DFT results

crystal	space group	theory	result	experimental value
Li2MoO3(TeO3)	P21/c	PBE0	theoretical band-gap energy 5.1 eV	-
rocksalt manganous oxide	-	SCAN	theoretical E_g (direct) 2.30 eV	-
fluorite-type SrCl2	Fm-3m	r²SCAN+D4	C33 75.9 GPa; C44 10.1 GPa; C66 10.1 GPa	C44 9.72 GPa
samarium monoaluminate perovskite	-	r²SCAN+D4	K_0 203 GPa	bulk modulus 198 GPa (perovskite, isotropic aggregate)
TiCu3LiS4	P-43m, cubic	PBE0	a 5.517 angstrom	a = 5.506 Å (single crystal, 293 K, single-crystal X-ray diffraction)
EuKGeS4	P21, monoclinic	r²SCAN+D4	formation energy per atom -1.3 eV/atom	-
GdRh	Pm-3m	hybrid DFT (HSE06)	net magnetization 3.4 μB per atom	GdRh (phase not stated): saturation moment per atom 3.3 μB (4.2 K)
Cr3Si-type triniobium aluminide	-	r²SCAN+D4	net magnetization 0.0 μB per atom	-